Calculated properties

Te (space group Pm-3m), no spin
functional: r²SCAN+D4
cell volume per atom: 32.0 Å3/atom
experimental value: Te (P3121): volume = 33.99 Å³/atom (diffraction)

TlAg23S8F8 (space group P1), start: HSE06
functional: G₀W₀@HSE06
min. Eg^dir (G0W0, HSE06 start): 1.94 eV
difference between the lowest direct and fundamental band gaps (E_dir − Eg) from G₀W₀ on top of HSE06: 0.24 eV

WN2 (space group P6422)
functional: r2SCAN
computed smallest direct gap: 1.31 eV

BaZnAs2O7 (space group P21/c)
functional: r2SCAN
net magnetic moment μ: 0.00 μB/atom

Pt31AuS32 (space group Immm)
functional: r2SCAN
D_calc: 10.05 g/cc
energy relative to competing phases: 8 meV per atom
E_coh per atom: 4.81 eV/atom
DOS at EF: 0.00 per eV per atom

Zr2Ga3 (space group Fdd2)
functional: r2SCAN
shear modulus: 75 GPa
modulus of elasticity: 187 GPa

Y7Al24CrO48 (space group C2)
functional: HSEsol
computed band gap: 4.78 eV

(311)-oriented MnV2O4 surface (space group Fd-3m), slab: large
functional: RPBE
DFT-RPBE adsorption energy E_ads of N: -1.29 eV

La2CuSi2 (space group C2/m)
functional: r2SCAN
average surface energy γ_avg of the Wulff particle: 0.87 J/m^2
Wulff area fraction of the main facet family: 36 %
Wulff shape flatness: 1.556
elongation of the equilibrium crystal shape: 1.05
Wadell sphericity of the Wulff polyhedron: 0.89
energy of formation of a 5 nm nanocrystal: -0.493 eV/atom

(111)-oriented ZrCuGa2 surface (space group P4/mmm)
functional: r2SCAN
surface energy σ: 1.68 J/m^2

(221)-oriented L12 ScIn3 surface
functional: r2SCAN
E_vac − EF: 4.00 eV

Li24Nb7SbO32 (space group R3m)
functional: HSE06
computed band gap: 5.67 eV

Pb27CrSn8Te36 (space group Amm2)
functional: r²SCAN+rVV10
shear modulus: 25 GPa
modulus of elasticity: 61 GPa

Mo7SF48 (space group Im-3m), (111) surface
functional: r²SCAN+rVV10
surface energy σ: 0.03 J/m^2

TlNb6Te8 (space group P-3)
functional: r²SCAN+rVV10
shear modulus: 46 GPa
modulus of elasticity: 114 GPa

La2MgRh4Ge3 (space group P-4m2)
functional: r2SCAN
enthalpy of formation: -0.89 eV/atom

AsTeSe4 (space group C2/m)
functional: optB86b-vdW
cell volume per atom: 24.9 Å3/atom

Ca7Zr4ReO16 (space group P1)
functional: r2SCAN
remark: the magnetic order is undecided
max. atomic moment: 1.40 μ_B
magnetization: 0.09 T
magnetic energy difference ΔE = E_other − EFM (lowest-energy other order): -3 meV per magnetic atom

NdPd2Ge (space group Pnma), (201) surface
functional: r2SCAN
surface energy σ: 1.18 J/m^2

HoGa31O48 (space group P1)
functional: r²SCANh
remark: 4f moments left out
net magnetic moment μ: 0.00 μB/atom

wurtzite CdTe
functional: r²SCAN+rVV10
cell volume per atom: 34.7 Å3/atom
experimental value: CdTe (F-43m): volume = 34.01 Å³/atom (diffraction)

PrFeCo4 (space group P-6m2)
functional: r2SCAN
enthalpy of formation: -0.01 eV/atom

DyHI2 (space group P63/mmc)
functional: r²SCAN+rVV10
remark: 4f moments left out
net magnetic moment μ: 0.00 μB/atom

CsPt2Se3 (space group R-3m)
functional: r²SCAN+rVV10
shear modulus: 16 GPa
modulus of elasticity: 42 GPa

CaPbTe2 (space group R-3m)
functional: r²SCAN, over all directions
electron effective mass: 0.32 m0

LaCu2Sb2 (space group P4/nmm)
functional: r²SCAN+rVV10
D_calc: 7.82 g/cc
energy relative to competing phases: 92 meV per atom
E_coh per atom: 4.20 eV/atom
DOS at EF: 0.27 per eV per atom

Cu4Te3S (space group Pmn21), (010) surface
functional: the study of adsorption in HSE06 (starting from r²SCAN's structures)
HSE06 ΔE_ads(H): -0.72 eV

Ga7AlBi8 (space group F-43m)
functional: r²SCAN+rVV10
elongation of the equilibrium crystal shape: 1
Wulff shape flatness: 1
average surface energy γ_avg of the Wulff particle: 0.54 J/m^2
energy of formation of a 5 nm nanocrystal: 0.147 eV/atom
Wadell sphericity of the Wulff polyhedron: 0.92

SrRh2Al3 (space group Cmcm), (100) surface
functional: the study of adsorption in HSE06+D4 (starting from r²SCAN's structures)
H* adsorption energy ΔE_ads (hybrid DFT, HSE06+D4): -0.44 eV
S* adsorption energy ΔE_ads (hybrid DFT, HSE06+D4): -2.85 eV
HSE06+D4 adsorption energy difference (H minus S): 2.41 eV

Er2Hf2O7 (space group Fd-3m)
functional: HSE06
remark: 4f levels left out
computed band gap: 4.46 eV

anti-ThCr2Si2-type La2BiO2
functional: r2SCAN
enthalpy of formation: -2.93 eV/atom

(112)-oriented MoAl3 surface (space group Immm)
functional: r2SCAN
E_vac − EF: 4.50 eV